First-principles data

[LDA] Ba2Li6In (P-3m1), -3% uniaxial strain along [0001]: cell volume per atom = 26 Å^3/atom
[r2SCAN-L] Cs2MgSnSe4 (I-42m): cell volume per atom = 33 Å^3/atom
[SOGGA] Ag5SbS4 (C2/m): cell volume per atom = 19 Å^3/atom; vs measured: Ag5SbS4 (Cmc21): volume 21.06 Å³/atom (diffraction)
[rVV10] C20H16Cl4Cu4As4 (P-1): cell volume per atom = 13 Å^3/atom